{"formula": "orthorhombic CaTa2O4", "sg": "Pbcm", "xc": "r²SCAN", "volume [Å3/atom]": 12.5}
{"formula": "rhombohedral MgNiInRhO6", "sg": "R3", "xc": "r²SCAN", "volume [Å3/atom]": 10.4}
{"formula": "orthorhombic MgZnSiO4", "sg": "Pnma", "xc": "r²SCAN", "volume [Å3/atom]": 10.5}
{"formula": "orthorhombic K2PdSe2", "sg": "Immm", "xc": "r²SCAN+rVV10", "volume [Å3/atom]": 26.4}
{"formula": "orthorhombic SrGdSiN3", "sg": "Cmce", "xc": "r²SCAN", "volume [Å3/atom]": 13.9}
{"formula": "Sr12GeAs3N4", "sg": "P21/m", "xc": "r²SCAN", "volume [Å3/atom]": 26.5}
{"formula": "cubic Ni3CuSi8", "sg": "Pm-3m", "xc": "r²SCAN", "volume [Å3/atom]": 13.4}
{"formula": "tetragonal Sc2GeN2", "sg": "P4/nmm", "xc": "r²SCAN", "volume [Å3/atom]": 13.7}
{"formula": "orthorhombic Be2SiC2", "sg": "Ibca", "xc": "r²SCAN", "volume [Å3/atom]": 8.3}
{"formula": "Bi2Te2S", "sg": "P-3c1", "expt.": "Bi2Te2S (R-3m): volume 32.29 Å³/atom (diffraction)", "xc": "rev-vdW-DF2", "volume [Å3/atom]": 33.2}
{"formula": "trigonal PtSbSe2S2", "sg": "P3m1", "xc": "r²SCAN+rVV10", "volume [Å3/atom]": 22.5}
{"formula": "Chevrel-phase ThMo6S8", "xc": "r²SCAN", "volume [Å3/atom]": 18.4}
{"formula": "cubic Ni7Pd", "sg": "Fm-3m", "xc": "r²SCAN", "volume [Å3/atom]": 11.2}
{"formula": "MgZn3As4", "sg": "P21", "xc": "r²SCAN+rVV10", "volume [Å3/atom]": 19.8}
{"formula": "tetragonal Ta7WSi16", "sg": "I4/mmm", "xc": "r²SCAN", "volume [Å3/atom]": 14.4}
{"formula": "trigonal Hf3CoIrCuInSb2", "sg": "P3m1", "xc": "r²SCAN", "volume [Å3/atom]": 19.6}